Computed values

Task: estimate the DFT-r2SCAN result for La3RhPt2In3 in #189.
Answer: average volume per atom 23.8 Å³ per atom

Task: estimate the PET-OMAD-S (machine-learned potential) result for PtSn2 in #14.
Answer: average volume per atom 22.6 Å³ per atom
Measurements on PtSn2 (Fm-3m) find a volume of 22.19 Å³/atom (diffraction).

Task: estimate the r2SCAN+rVV10 result for Ni6AuZn5 in P2/m.
Answer: average volume per atom 11.9 Å³ per atom

Q: What does SevenNet-0 (machine-learned potential) give for LaAgCuGe2 in #119?
A: The average volume per atom is 20.0 Å³ per atom.

Task: estimate the MACE-MPA-0 (machine-learned potential) result for SrPtIn in #62.
Answer: average volume per atom 25.3 Å³ per atom

Task: estimate the DFT-r2SCAN result for ordered TaPtSi0.25Ge0.75 in #8.
Answer: average volume per atom 16.0 Å³ per atom

Q: What does rVV10 give for Mo4ReS8Se2 in #8?
A: The average volume per atom is 19.0 Å³ per atom.

Task: estimate the DFT-HSE06 result for Al4As3Sb in Pm.
Answer: average volume per atom 24.4 Å³ per atom

Q: What does DFT-r2SCAN give for ordered Nb3Al0.5Ga0.5C in #38?
A: The average volume per atom is 14.9 Å³ per atom.

Task: estimate the DFT-r2SCAN result for Hf4ZrSc3Al12 in #1.
Answer: average volume per atom 18.4 Å³ per atom

Task: estimate the r2SCAN+SOC result for Y5PdTe4 in #87.
Answer: average volume per atom 28.7 Å³ per atom

Q: What does DFT-r2SCAN give for ordered Ta0.8Nb0.2W in #65?
A: The average volume per atom is 16.8 Å³ per atom.